Calculations on trigonal MgCo2Zn3Si2 (P3m1) with DFT (r2SCAN) yield a volume per atom of 13.5 Å³ per atom.
With DFT (PBEsol), we obtain for Y4PTeSe2 (P2/m) an average DOS within approximately ±0.4 eV of the Fermi level of 0.382 states/eV per atom.
With hybrid DFT (HSE06), we obtain for Ti4AlGaO2 (P-3m1) (2 + 2 superlattice) an enthalpy of formation of -1.52 eV/atom.
Calculations on chalcopyrite CuBS2 with DFT (r2SCAN) yield a median energy of optical transitions of 5.934 eV.
Calculations on trigonal Cs3Rb3TeSe5 (P31m) ((1,1) superlattice) with DFT (LDA) yield an optical absorption threshold at 10 per micron of 2.156 eV, a power reflection coefficient at 589 nm of 24.02 %, a n at 589 nm of 2.860, an extinction coefficient at 589 nm of 0.396, a n at 193 nm of 1.343 and an extinction coefficient at 193 nm of 0.823.
With TM, we obtain for orthorhombic RuB2 a volume per atom of 8.9 Å³ per atom. Experiment gives it a volume of 8.97 Å³/atom (diffraction).
With MACE-MPA-0 (machine-learned potential), we obtain for cubic TaCo (Pm-3m) (remark: not the ground state) an enthalpy of formation of -0.10 eV/atom.
With LAK, we obtain for zeta′-Au5Sn (remark: doubtful: it includes the strain energy of another functional's geometry) an enthalpy of formation of 0.09 eV/atom. As measured, it has a formation enthalpy of -34.8 kJ/mol (ζ′, hcp).
Calculations on tetragonal Ti4Fe3Ir (P4/mmm) with DFT (PBEsol) yield a G_H of 83.14 GPa, a VRH Young's modulus of 220.9 GPa, a single-crystal elastic constant C11 of 348.1 GPa, a single-crystal elastic constant C12 of 131.1 GPa, a single-crystal elastic constant C13 of 162.5 GPa and a single-crystal elastic constant C33 of 320.5 GPa.
With hybrid DFT (HSE06), we obtain for MoPt2 (I4/mmm) a single-crystal elastic constant C33 of 442.1 GPa, a single-crystal elastic constant C44 of 122.7 GPa, a Poisson's ratio ν_H in the Hill approximation of 0.304, a longitudinal acoustic velocity (polycrystalline average) of 5.048 km s⁻¹, a transverse sound velocity v_t of the polycrystalline aggregate of 2.680 km s⁻¹ and a θ_D^el of 361.7 K.
Calculations on tetragonal TaNb3Co2Ni2 (I4mm) ((1,1) superlattice) with DFT (PBEsol) yield a volume per atom of 14.0 Å³ per atom.
Calculations on monoclinic HfTiN (P2/m) with PBEsol+DMFT yield a largest persistent d-electron local moment in the paramagnet of 0.103 Bohr magnetons, a largest unscreened (instantaneous) d-shell local moment of 1.509 Bohr magnetons and a quasiparticle mass enhancement factor m*/m_b of 1.102.
With PET-OMat-S (machine-learned potential), we obtain for Mg2Cd2Hg2S4TeSe (Cm) (2 + 2 superlattice) an enthalpy of formation of -0.65 eV/atom.
Calculations on trigonal VMo2 (P-3m1) with SevenNet-0 (machine-learned potential) yield an enthalpy of formation of -0.08 eV/atom.
With DFT (LDA), we obtain for YAgTe2 (P-3m1) an electron effective mass of 0.48 mₑ.
With DFT (r2SCAN), we obtain for tetragonal YZnAsO (P4/nmm) a median energy of optical transitions of 4.486 eV.
With DFT (r2SCAN), we obtain for hexagonal TiNbIr2SiGe (P-6m2) ((2,2) superlattice) (remark: doubtful: the cell's symmetry or starting geometry may have kept it from a lower structure) an enthalpy of formation of -0.76 eV/atom.
Calculations on trigonal FrKAgAuTe2 (P-3m1) ((2,2) superlattice) with DFT (r2SCAN) yield a volume per atom of 35.0 Å³ per atom.
With DFT (PBEsol), we obtain for monoclinic AuInGeSe2S2 (C2) ((3,3) superlattice) an enthalpy of formation of -0.30 eV/atom.
Calculations on monoclinic HfZrAl3 (C2) ((4,4) superlattice) with MACE-MPA-0 (machine-learned potential) yield a volume per atom of 18.3 Å³ per atom.
With rev-vdW-DF2, we obtain for cubic V6PdPt (Pm-3) ((1,1) superlattice) (remark: doubtful: it includes the strain energy of another functional's geometry) an enthalpy of formation of -0.30 eV/atom.
With hybrid DFT (HSE06), we obtain for monoclinic HfLi2Ag2Hg (Cm) an average DOS within approximately ±0.4 eV of the Fermi level of 0.347 states/eV per atom.
Calculations on a sheet of In2SeS (double layer, interlayer rotation 180°, S at the Se top site) with r²SCAN+D3(BJ) yield an interlayer binding energy of the bilayer of 0.152 J m-2.
With DFT (PBEsol), we obtain for tetragonal Zn2SeS (P-4m2) ((3,3) superlattice) a volume per atom of 20.7 Å³ per atom.